{"compound": "tetragonal rutile SnO2", "method": "r2SCAN", "average volume per atom [Å^3/atom]": 12.1, "measured": "volume 11.92 Å³/atom (diffraction)"}
{"compound": "rhombohedral Si5C3", "space_group": "R3m", "system": "at 3 GPa", "method": "GFN1-xTB (tight binding)", "remark": "doubtful: it relaxed to a cell whose proportions differ from the given one's by over 8%", "average volume per atom [Å^3/atom]": 13.0}
{"compound": "Ba2ZrTiO6", "space_group": "Fm-3m", "system": "-3.6% uniaxial strain along [001]", "method": "SevenNet-0+D3(BJ) (machine-learned potential)", "E_strain [meV/atom]": 15.41, "σ_uniaxial (tensile > 0) [GPa]": -10.33}
{"compound": "trigonal B6PN5", "space_group": "P31m", "method": "r2SCAN", "enthalpy of formation [eV/atom]": -0.82}